Calculated properties

[DFT (PBEsol)] tetragonal thallium gallium ditelluride (TlGaTe₂) (I4/mcm, tetragonal), (1 0 1) surface, 7.9 Å film: ionization potential (IP) = 4.75 eV
[DFT (PBEsol)] titania(B), (0 0 1) surface, 12.5 Å film: ionization potential (IP) = 6.97 eV; vs experimental value: TiO2 (P42/mnm): ionisation energy 7.36 eV (single crystal, (001) face, photoelectron spectroscopy)